Computed values

Compound, Symmetry, System, observed, Functional, Remark, Calculated band gap [eV]
MoSSe, P63mc, +2.4% biaxial strain in the (0001) plane, "MoSSe (P3m1): optical gap = 1.78 eV (film, 1 layer, 0 K, photoluminescence of the neutral exciton)", GW (G₀W₀@PBE), doubtful, 1.09